Calculated properties

orthorhombic LiSbS2 (Pnma, #62) was studied in HSE06+D3(BJ), where its B0 equals 43 GPa.
cubic Ca2ScNbO6 (Fm-3m, #225) was studied in r2SCAN meta-GGA (remark: doubtful), where its harmonic mean of the directional hole effective masses equals 1.290 m_0.
Within PET-OMAD-S (machine-learned potential), monoclinic Mg2AlGeP (P21/m, #11) is found to have a lowest optical phonon frequency at Γ (imaginary shown as negative) of 67.76 1/cm.
tetragonal SrMg2La (P4/mmm, #123) was studied in r2SCAN meta-GGA (remark: doubtful), where its Fermi-surface average of vF equals 2.853 10⁵ m/s.
Hg2TiSe2S2 (Fmm2) was studied in DFT (PBEsol), where its formation enthalpy equals -0.5 eV atom⁻¹.
rhombohedral Al6Sn5 (R-3c, #167) was studied in HSE06 hybrid DFT, where its calculated Eg^dir equals 0.891 eV and its harmonic mean of the directional hole effective masses equals 0.097 m_0.
rhombohedral MoV2S6 (R-3, #148) (lattice fixed to that of MoSn2S6) was studied in HSE06 hybrid DFT, where its net magnetization equals 0.4 Bohr magnetons per atom.
Within MACE-MPA-0 (machine-learned potential), triclinic ZnCdSi2P3As (P1, #1) is found to have a cell volume per atom of 21 Å³ per atom.
Within DFT (PBEsol), Ag3VTe4 (P-43m) (-2% biaxial strain in the (110) plane) is found to have a calculated Eg^dir of 0.739 eV.
Within HSE06 hybrid DFT, hexagonal AuLiIn2O4 (P-6m2, #187) (P = 4 GPa) is found to have a calculated Eg^dir of 2.502 eV.
Within HISS+SOC, monoclinic ordered InTe0.5Se0.5 (Cm, #8) (+3% axial strain along [010] at fixed cross-section) is found to have a calculated band gap Eg of 1.1 eV.
Within MS-PBEl, Y3Au2Ag (P4/mmm) is found to have a formation enthalpy of -0.8 eV atom⁻¹.
Within HSE06 hybrid DFT, orthorhombic YRuIr (Imma, #74) (+3% (001) biaxial strain) is found to have a calculated band gap Eg of 0.0 eV.
Within MACE-MPA-0 (machine-learned potential), tetragonal CuAuGaBO4 (I-4, #82) is found to have a formation enthalpy of -1.3 eV atom⁻¹.
Within r2SCAN meta-GGA, monoclinic Y6C3Se2S (C2/m, #12) (+0.5% (001) biaxial strain) is found to have a cell volume per atom of 20 Å³ per atom.
orthorhombic ordered Sc0.5In0.5N (Amm2, #38) was studied in DFT (PBEsol) (remark: doubtful), where its orientationally averaged electronic relative permittivity εr,∞ equals 9.953, its mean phonon thermal conductivity κph at a temperature of 300 K equals 11.39 W/m-K, its lattice thermal conductivity (κxx + κyy + κzz)/3 at room temperature with one isotope per element equals 11.40 W/m-K and its directionally averaged long-wavelength refractive index equals 3.155.
Within SevenNet-l3i5+D3(BJ) (machine-learned potential), Xe (P63/mmc) is found to have a cell volume per atom of 62 Å³ per atom.
tetragonal ScSi2NbO8 (I-4, #82) was studied in DFT (PBEsol), where its directionally averaged long-wavelength refractive index equals 2.268 and its Δn (ne − no) equals -0.050.
orthorhombic GaAlB2P4 (Amm2, #38) was studied in HSE06 hybrid DFT, where its calculated band gap Eg equals 1.4 eV.
Within AM05, cubic MgPtAs (F-43m, #216) is found to have a lowest optical phonon frequency at Γ (imaginary shown as negative) of 119.3 1/cm.
rhombohedral Cu5Pd (R32, #155) was studied in EAM (force field) (remark: without LO-TO splitting), where its maximum zone-center phonon frequency (no LO-TO splitting) equals 247 1/cm.
Within HSE06 hybrid DFT, IrSbP (P21/c) is found to have a calculated band gap Eg of 1.4 eV.
Within rev-vdW-DF2, cubic Cs2LiScCl6 (Fm-3m, #225) (P = 1 GPa) is found to have a cell volume per atom of 26 Å³ per atom. As measured, Cs2LiScCl6 (R-3m) at ambient pressure has a volume of 27.66 Å³/atom (diffraction).
Within rev-vdW-DF2, tetragonal Ba4SbBiO (I4mm, #107) is found to have a calculated band gap Eg of 0.6 eV.
tetragonal K2AgPO4 (I-42m, #121) was studied in DFT (PBEsol), where its CBM effective mass equals 0.47 m_0.
Within SevenNet-0 (machine-learned potential), rhombohedral Nb2Ti3Ir (R-3m, #166) is found to have a cell volume per atom of 17 Å³ per atom.
rhombohedral CsC2N2Br (R-3m, #166) was studied in WC (remark: doubtful), where its harmonic mean of the directional hole effective masses equals 3.294 m_0.
Within r2SCAN+D3(BJ), spinel CdAl2O4 (Fd-3m, #227) is found to have a cell volume per atom of 10 Å³ per atom.
half-Heusler ZrPdSn (+2% (111) biaxial strain) was studied in SCAN0, where its calculated Eg^dir equals 2.276 eV, its strain energy per atom equals 13.73 meV per atom and its average in-plane stress (tensile positive) equals 5.146 GPa.
Within HSE12s, monoclinic LaYO3 (P21/m, #11) (lattice fixed to that of LaScO3) is found to have a calculated Eg^dir of 4.970 eV.
trigonal InMnGaF6 (P312, #149) (-3% (0001) biaxial strain) was studied in PBEsol0, where its lowest optical phonon frequency at Γ (imaginary shown as negative) equals 50.70 1/cm.
LiZnN (F-43m) was studied in PET-OMat-S+D3(BJ) (machine-learned potential), where its Voigt–Reuss–Hill shear modulus equals 91.39 GPa, its E_Hill equals 220.6 GPa, its C11 equals 286.1 GPa, its C12 equals 45.26 GPa, its C44 equals 75.91 GPa and its Voigt-Reuss-Hill Poisson ratio ν_VRH equals 0.207.